Simulation summary

| compound | space group | case | functional | remark | result | experiment |
|---|---|---|---|---|---|---|
| antiperovskite Sc3InN | - | - | BEEF-vdW | - | DOS within ~0.2 eV of E_F 0.511 states/eV per atom | - |
| SrAgPdGe2 | I-4m2 | - | WC | - | DOS within ~0.2 eV of E_F 0.458 states/eV per atom | - |
| ZrCuAg | P4/nmm | on the lattice of ZrPdAg | HSE06 | - | DOS within ~0.2 eV of E_F 0.478 states/eV per atom | - |
| 2H-niobium disulfide | - | +6.75% shear strain between [1-100] and [0001] | r2SCAN+D3(BJ) | - | DOS within ~0.2 eV of E_F 0.891 states/eV per atom; total energy per atom referenced to zero strain 3.897 meV per atom; shear stress 0.751 GPa | - |
| Mg7Sb | P-6m2 | - | r2SCAN+SOC | - | DOS within ~0.2 eV of E_F 0.317 states/eV per atom | - |
| YRh4CuGa2 | P4/mmm | - | r2SCAN | - | DOS within ~0.2 eV of E_F 0.437 states/eV per atom | - |
| SiB | R3m | on the lattice of AlB | r2SCAN+SOC | - | DOS within ~0.2 eV of E_F 0.245 states/eV per atom; mean carrier speed at the Fermi energy 13.19 10⁵ m/s | - |
| Ba2Mg | I4/mmm | on the lattice of Ba2Al | LDA | doubtful: it relaxed to a cell whose proportions differ from the given one's by over 8% | DOS within ~0.2 eV of E_F 1.266 states/eV per atom; mean carrier speed at the Fermi energy 3.427 10⁵ m/s | - |
| CrIr3 | Pm-3m | - | LDA | - | DOS within ~0.2 eV of E_F 0.742 states/eV per atom; mean carrier speed at the Fermi energy 5.432 10⁵ m/s; spin polarization around the Fermi energy 35.93 %; largest on-site spin moment 1.367 μB | - |
| SnGe | P3m1 | at 3 GPa | SCAN | - | DOS within ~0.2 eV of E_F 0.134 states/eV per atom | - |
| Ti6InPb | Pm-3 | - | LDA | - | DOS within ~0.2 eV of E_F 1.528 states/eV per atom | - |
| Ti3Fe2Zn | P4/mmm | at 2.5 GPa | PBEsol | - | DOS within ~0.2 eV of E_F 0.486 states/eV per atom | - |
| Mo2PtNi | I4/mmm | - | WC | - | DOS within ~0.2 eV of E_F 1.028 states/eV per atom; mean carrier speed at the Fermi energy 3.560 10⁵ m/s | - |
| MnGaSi | I4/mmm | -1% biaxial strain in the (001) plane | r2SCAN | - | DOS within ~0.2 eV of E_F 0.507 states/eV per atom; total energy per atom referenced to zero strain 2.768 meV per atom; mean in-plane normal stress in the tension-positive convention -3.283 GPa | - |
| NbSi4C5 | P3m1 | - | HSE06 | - | DOS within ~0.2 eV of E_F 0.255 states/eV per atom | - |
| MnP-type NiSi | Pnma | -2% uniaxial strain along [001] | r2SCAN | - | DOS within ~0.2 eV of E_F 0.234 states/eV per atom; total energy per atom referenced to zero strain 2.161 meV per atom; uniaxial stress (+ tensile, − compressive) -3.102 GPa | - |
| Zr7Cr | Cmmm | - | PBEsol | - | DOS within ~0.2 eV of E_F 1.295 states/eV per atom; polycrystalline shear modulus in the Voigt-Reuss-Hill approximation 33.97 GPa; polycrystalline Young's modulus (Hill) 91.64 GPa; Poisson's ratio (Voigt–Reuss–Hill average) 0.349; polycrystalline P-wave velocity 4.597 km s⁻¹; transverse sound velocity v_t of the polycrystalline aggregate 2.216 km s⁻¹ | - |
| Heusler MnCo2Si | - | +1% biaxial strain in the (001) plane | PBEsol+SOC | - | DOS within ~0.2 eV of E_F 0.305 states/eV per atom; largest on-site spin moment 2.956 μB; magnitude of the largest atomic orbital magnetic moment 0.027 μB | unstrained MnCo2Si (L21, Fm-3m): ordered moment 3.6 μB (for Mn) |
| La3GaC | Pm-3m | on the lattice of Gd3GaC | PBEsol | - | DOS within ~0.2 eV of E_F 0.748 states/eV per atom | - |
| tetragonal molybdenum dioxide | - | - | MS2 | - | DOS within ~0.2 eV of E_F 0.175 states/eV per atom; spin polarization around the Fermi energy 99.79 %; largest on-site spin moment 1.822 μB | - |
| Lu2In | P63/mmc | - | LDA | - | DOS within ~0.2 eV of E_F 1.180 states/eV per atom | - |
| dicobalt carbide (Co2C) | Pnnm | +2.4% uniaxial strain along [100] | HSE06 | - | DOS within ~0.2 eV of E_F 0.486 states/eV per atom; total energy per atom referenced to zero strain 3.949 meV per atom; uniaxial stress (+ tensile, − compressive) 6.143 GPa | - |
| molybdenum triselenide (MoSe3) | Imma | - | HISS | - | DOS within ~0.2 eV of E_F 0.451 states/eV per atom | - |
| PdNi2Al | P4/mmm | -1.5% uniaxial strain along [001], other dimensions held | PBEsol | - | DOS within ~0.2 eV of E_F 0.882 states/eV per atom; mean carrier speed at the Fermi energy 2.646 10⁵ m/s; spin polarization around the Fermi energy -35.47 %; largest on-site spin moment 0.293 μB; total energy per atom referenced to zero strain 2.370 meV per atom; uniaxial stress (+ tensile, − compressive) -4.137 GPa | - |
| LaCoIn5 | P4/mmm | - | LDA | - | DOS within ~0.2 eV of E_F 0.432 states/eV per atom | - |
| Sc3HgGa2 | P4/mmm | - | r2SCAN | - | DOS within ~0.2 eV of E_F 0.556 states/eV per atom | - |
| PtCoO2 | R-3m | +4.5% shear strain between [1-100] and [11-20] | r2SCAN | - | DOS within ~0.2 eV of E_F 0.117 states/eV per atom; ħω_p (directional average) 4.830 eV; ⟨ρλ⟩ (orientational average) 21.41 10⁻¹⁶ Ω m²; total energy per atom referenced to zero strain 6.948 meV per atom; shear stress 4.989 GPa | - |
| CeCuGe | P63/mmc | -0.8% biaxial strain in the (0001) plane | AM05 | - | DOS within ~0.2 eV of E_F 2.638 states/eV per atom; spin polarization around the Fermi energy 74.04 %; largest on-site spin moment 0.682 μB; total energy per atom referenced to zero strain 0.838 meV per atom; mean in-plane normal stress in the tension-positive convention -0.859 GPa | unstrained CeCuGe (P63/mmc): ordered moment 1.11 μB (for Ce, 1.5 K, neutron powder diffraction) |
| HfFeGa5 | P4/mmm | - | PBEsol | - | DOS within ~0.2 eV of E_F 0.379 states/eV per atom; polycrystalline shear modulus in the Voigt-Reuss-Hill approximation 62.41 GPa; polycrystalline Young's modulus (Hill) 160.2 GPa; elastic tensor component C11 216.6 GPa; elastic tensor component C12 53.11 GPa; elastic tensor component C13 90.75 GPa | - |
| VW | Cmme | on the lattice of TaW | LDA | - | DOS within ~0.2 eV of E_F 1.045 states/eV per atom; mean carrier speed at the Fermi energy 3.832 10⁵ m/s | - |
| MgYPdAu | F-43m | - | LDA+SOC | - | DOS within ~0.2 eV of E_F 0.552 states/eV per atom; mean carrier speed at the Fermi energy 6.365 10⁵ m/s | - |
| ReSeTe | Pm | - | optB88-vdW | - | DOS within ~0.2 eV of E_F 0.303 states/eV per atom | - |